Cd3B2Ge3C2 (space group P-6m2) by SevenNet-l3i5 (machine-learned potential) → volume 15.5 A^3/atom
GeSc2Se2Te2 (space group Imm2, No. 44), under 3 GPa by GGA-PBE → volume 25.3 A^3/atom
RuRh2Co2 (space group I4/mmm, No. 139) by GGA-PBEsol → volume 12.3 A^3/atom
ThPb (space group R-3m) by GGA-PBEsol → volume 29.1 A^3/atom [observed: ThPb (I41/amd): volume 29.15 Å³/atom (diffraction)]
W3MoO12 (space group P4/mmm, No. 123) by SevenNet-0 (machine-learned potential) → volume 14.4 A^3/atom
Zr3HfO8 (space group Pmmm, No. 47) by SevenNet-0 (machine-learned potential) → volume 11.3 A^3/atom
Bi2Sb2Se3Te3 (space group R3m), -2% uniaxial strain along [1-100] by PBE+D3(BJ) → volume 29.6 A^3/atom
rutile vanadium(IV) oxide (space group P4_2/mnm, No. 136) by PET-OMat-S (machine-learned potential) (remark: doubtful: it relaxed to a cell whose proportions differ from the given one's by over 8%) → volume 10.3 A^3/atom [observed: volume 9.77 Å³/atom (diffraction)]
Pd (space group Fm-3m) by GFN1-xTB (tight binding) → volume 15.8 A^3/atom [observed: volume 14.71 Å³/atom (diffraction)]
LiNa2CuS2 (space group P-6m2, No. 187) by PET-OMat-S (machine-learned potential) → volume 18.1 A^3/atom
PbVCSn (space group P3m1) by PET-OMat-S (machine-learned potential) → volume 21.4 A^3/atom
Li2ZnSnS4 (space group I-4, No. 82) by vdW-DF-cx → volume 21.5 A^3/atom